At the DFT-LDA level, Li₂H₂OSe [Pm] shows a computed lowest direct bandgap of 2.691 eV.

According to DFT-LDA, a sheet of ordered GeSe₀.₅Te₀.₅ has a computed lowest direct bandgap of 0.699 eV.

According to DFT-LDA, PbSiP2 [P3m1] (remark: doubtful: the gap is so narrow that the bands may be crossed or inverted) has a computed lowest direct bandgap of 0.734 eV.

At the hybrid DFT (HSE06) level, ordered Sc₀.₈₇₅In₀.₁₂₅N [C2/m] ((010) plane strained biaxially by +1%) shows a computed lowest direct bandgap of 1.482 eV.

At the GLLB-SC level, tetragonal lead titanate [P4mm] ((001) plane strained biaxially by +1%) shows a computed lowest direct bandgap of 3.480 eV.

At the PBE0@PBE level, high tridymite (silica) (+2.4% axial strain in the [112̄0] direction) shows a computed lowest direct bandgap of 7.911 eV. As measured, unstrained SiO2 (P42/mnm) has an optical gap of 8.75 eV (single crystal, 290 K, optical absorption threshold).

At the HSE06@PBE level, ordered SnS₁.₅Se₀.₅ [Cm] ((100) plane strained biaxially by +1.5%) shows a computed lowest direct bandgap of 1.813 eV.

At the GW (G₀W₀@PBEsol) level, cesium bismuthide (Cs₃Bi) [Fm3̄m] shows a computed lowest direct bandgap of 1.133 eV.

At the DFT-LDA level, cubic gallium nitride (+2.4% axial strain in the [001] direction) shows a computed lowest direct bandgap of 1.710 eV. In experiments on unstrained GaN (zincblende, F-43m), the band gap is 3.3 eV (0 K, direct).

At the GW (G₀W₀@PBEsol) level, YScSi₂O₇ [C2] ((010) plane strained biaxially by +3%) shows a computed lowest direct bandgap of 7.171 eV.

At the DFT (PBEsol) level, CaZnO₂ [P4̄m2] ((001) in-plane biaxial strain of +1.5%, no out-of-plane cell relaxation) shows a computed lowest direct bandgap of 1.692 eV.

At the MS2 level, α-magnesium antimonide shows a computed lowest direct bandgap of 1.424 eV.

At the HSE06@PBE level, NaNbWO₆ [Imma] shows a computed lowest direct bandgap of 4.698 eV.

At the HSEsol level, a sheet of SnSSe shows a computed lowest direct bandgap of 1.792 eV.

According to GW (G₀W₀@PBE), ordered Ga₀.₅Al₁.₅O₃ [R3] (+3% axial strain in the [0001] direction) has a computed lowest direct bandgap of 7.112 eV. In the lab, Ga0.5Al1.5O3 (alloy, R-3c) shows a band gap of 7.88 eV (film, XPS energy-loss onset).

At the GW (G₀W₀@PBE) level, ordered Ge₀.₁₂₅Si₀.₈₇₅ [P4̄3m] (-2% axial strain in the [111] direction) shows a computed lowest direct bandgap of 0.665 eV.

At the DFT-LDA level, a sheet of AuBr shows a computed lowest direct bandgap of 1.986 eV.

According to PBEsol+D3, InAlP2 [P-4m2] (+1% biaxial strain in the (001) plane) has a computed lowest direct bandgap of 1.311 eV. In the lab, Al0.5In0.5P (alloy, F-43m) shows a smallest direct gap of 2.61 eV (film, 6e+17 carriers per cm³, p-type cladding layer in laser structure, photoreflectance).

According to DFT-LDA, WZ indium phosphide has a computed lowest direct bandgap of 0.657 eV. In experiments on InP (P63mc), the band gap is 1.42 eV (nanostructure, 300 K, photoluminescence).

At the HSE06@PBE level, ordered ZnS₀.₅Se₀.₅ [Cm] shows a computed lowest direct bandgap of 2.703 eV.

According to DFT (PBEsol), cubic perovskite sodium tantalate has a computed lowest direct bandgap of 3.049 eV. As measured, NaTaO3 (orthorhombic, Pnma) has a band gap of 4.1 eV (direct).

According to DFT (PBE), Sc₂Ge₂Se₅ [P3̄m1] has a computed lowest direct bandgap of 0.819 eV.

According to DFT (PBE), ordered Cd₀.₂Zn₀.₈Se [I4̄m2] has a computed lowest direct bandgap of 0.926 eV. As measured, Cd0.2Zn0.8Se (alloy, zincblende, F-43m) has a band gap of 2.37 eV (film, 300 K, spectroscopic ellipsometry).

At the HSE06@PBE level, In₂B₂N₃P [Pmm2] (at 2 GPa) shows a computed lowest direct bandgap of 1.353 eV.